DFT results

PBEsol gives tetragonal TiAu2 in I4/mmm (+2.4% strain along [100], no Poisson relaxation) (remark: without LO-TO splitting) an ω_max(Γ) of 219 cm⁻¹.

PBEsol gives tetragonal Ta2V2Si4SbP3 in I4mm a ΔEf of -0.51 eV/atom.

GFN1-xTB (tight binding) gives 2H-WSe2 in P63/mmc (remark: doubtful: it relaxed to a cell whose proportions differ from the given one's by over 8%; without LO-TO splitting) an ω_max(Γ) of 311 cm⁻¹. Experimentally, it has a highest zone-centre phonon of 310 cm⁻¹ (resonant Raman scattering).

SCAN gives trigonal HfSSe in P-3m1 a computed energy band gap of 1.02 eV.

HISS gives vanadium aluminum carbide MAX phase a DOS within ~0.2 eV of EF of 0.378 states/eV per atom.

SevenNet-l3i5 (machine-learned potential) predicts that MgAg2TiS4 in I-42m has a second-order elastic constant C44 of 16.10 GPa, a Hill-averaged Poisson ratio of 0.392, a longitudinal sound velocity vl (polycrystalline) of 4.361 km s⁻¹, a polycrystalline shear wave velocity of 1.837 km s⁻¹ and a Debye temperature from elastic constants of 216.5 K.

PET-OMat-S (machine-learned potential) predicts that orthorhombic MgHfZnGa in Pmmm (same cell size and shape as MgTiZnGa) has a softest optical mode frequency at q = 0 (negative if unstable) of 131.4 cm⁻¹.

r²SCAN+D3(BJ) gives LiAg3Ge2O6 in P21 a volume of 13.2 Å³/atom.

PBEsol predicts that Al2CO in R-3m has a ΔEf of -1.29 eV/atom.

PBEsol gives orthorhombic Zr2TaN3 in Immm a ΔEf of -1.65 eV/atom.

MACE-MPA-0 (machine-learned potential) predicts that PtCuAl2 in P-6m2 (remark: without LO-TO splitting) has an ω_max(Γ) of 325 cm⁻¹.

rev-vdW-DF2 gives CdI2-type silicon disulfide (under uniaxial strain of +0.75% in the [11-20] direction) a softest optical mode frequency at q = 0 (negative if unstable) of 226.9 cm⁻¹.